First-principles data

| Crystal | Space group | Case | Method | Remark | Highest Γ-point phonon frequency [cm⁻¹] | measured |
|---|---|---|---|---|---|---|
| orthorhombic ordered Ba0.5Sr0.5O2 | Cmmm, #65 | under biaxial strain of +1% in the (100) plane, other dimensions fixed | r2SCAN meta-GGA | without LO-TO splitting | 918 | - |
| rhombohedral HgSn4S5 | R-3m, #166 | - | DFT (PBEsol) | doubtful: differences from other cells or methods may come from unequal k-meshes, smearings or other settings; without LO-TO splitting | 224 | - |
| trigonal HfNbSe3Te | P3m1, #156 | - | r²SCAN+rVV10 | without LO-TO splitting | 283 | - |
| rhombohedral HfSH2 | R3m, #160 | - | r2SCAN meta-GGA | without LO-TO splitting | 1461 | - |
| HfSnO4 | I41/amd | - | r2SCAN meta-GGA | without LO-TO splitting | 864 | - |
| rhombohedral Sc2InS | R-3m, #166 | - | HSE06 hybrid DFT | without LO-TO splitting | 364 | - |
| tetragonal CaWO4 | I41/a, #88 | +1.5% [001]/[110] shear strain | r2SCAN meta-GGA | without LO-TO splitting | 925 | unstrained CaWO4 (scheelite, I41/a): highest zone-centre phonon 912 cm⁻¹ (quoted from earlier observation) |
| trigonal Fe2Si | P-3m1, #164 | +0.5% (0001) biaxial strain | DFT (PBEsol) | without LO-TO splitting | 365 | - |
| WMoPtAl9 | P312 | - | DFT (PBEsol) | without LO-TO splitting | 377 | - |
| trigonal K3Nb2BiO9 | P-3m1, #164 | - | MACE-MPA-0 (machine-learned potential) | without LO-TO splitting | 784 | - |
| c-BN | - | under uniaxial strain of +3.6% in the [001] direction, other dimensions fixed | HISS | without LO-TO splitting | 1073 | unstrained BN (F-43m): highest zone-centre phonon 1054 cm⁻¹ |
| rhombohedral W2NiAl3 | R-3m, #166 | - | r2SCAN meta-GGA | without LO-TO splitting | 608 | - |
| LiCd2GaTe4 | I-42m | at 1.5 GPa | r2SCAN meta-GGA | without LO-TO splitting | 328 | - |
| Ga4AlP4As | Imm2 | +1.6% biaxial strain in the (010) plane, other dimensions held | DFT (PBEsol) | without LO-TO splitting | 434 | - |
| Ti3Ag | P4/mmm | - | HSE06 hybrid DFT | without LO-TO splitting | 273 | - |
| Bi2S3 | R-3c | +1.6% uniaxial strain along [0001], other dimensions held | HSE06 hybrid DFT | without LO-TO splitting | 297 | - |